WC run on Ti6AgAu (I4/mmm) (remark: doubtful) finished: net spin moment = 0.08 μB/atom
DFT-LDA run on TaMoS3Te (P3m1) finished: near-Fermi-level density of states (DOS, window half-width ≈ 0.2 eV) = 0.458 states/eV per atom
GGA-PBE run on Hg2SSe (P-4m2), +1% biaxial strain in the (001) plane (remark: without LO-TO splitting) finished: highest Γ-point phonon frequency = 206 cm⁻¹
GGA-PBEsol run on Zr3C2N (P63/mcm) finished: crystallographic density Dx = 6.963 g/cc, nearest-neighbor distance averaged over all atoms = 2.301 Å, cell length a = 5.663 Å, c = 5.353 Å
LAK run on ZnSnN2 (zinc tin nitride) (Ima2) (remark: doubtful) finished: near-Fermi-level density of states (DOS, window half-width ≈ 0.2 eV) = 0.019 states/eV per atom
MACE-MPA-0 (machine-learned potential) run on HfTi3O8 (Cm) (remark: doubtful) finished: volume = 13.0 Å³ per atom
GGA-PBEsol run on MnCr2O4 (manganese chromite) (F-43m) finished: volume = 10.4 Å³ per atom [experiment: MnCr2O4 (Fd-3m): volume = 10.72 Å³/atom (diffraction)]
SevenNet-l3i5 (machine-learned potential) run on CsCl-type VRu, -2% biaxial strain in the (001) plane finished: ΔE vs. the undeformed cell = 8.036 meV atom⁻¹, mean biaxial stress (tension positive) = -4.493 GPa
GGA-PBE run on Tl3NbSe4 (I-43m), on the lattice of Tl3VSe4 finished: static εr = 19.7
HSE06@PBE run on In3GaSe4 (P3m1) finished: theoretical minimum direct band gap = 0.870 eV
HSE06+D3(BJ)-ATM run on NbVO5 (Cm), -3.6% biaxial strain in the (001) plane, other dimensions held finished: theoretical minimum direct band gap = 3.580 eV
GGA-PBE run on InGaAlN3 (Imm2), +3.6% biaxial strain in the (001) plane finished: volume = 13.1 Å³ per atom
GGA-PBE run on Zr12MnCoTe4 (P-62m) finished: near-Fermi-level density of states (DOS, window half-width ≈ 0.4 eV) = 0.810 states/eV per atom
GGA-PBEsol run on GeSi3O8 (Cmmm), +2.4% biaxial strain in the (001) plane finished: CBM effective mass = 0.40 m_e
GGA-PBEsol run on Sc7InN8 (P2/m), at 12 GPa (remark: doubtful: the gap is so narrow that the bands may be inverted) finished: CBM effective mass = 0.23 m_e
PET-OMAD-S (machine-learned potential) run on LuCu5 (F-43m) finished: volume = 13.6 Å³ per atom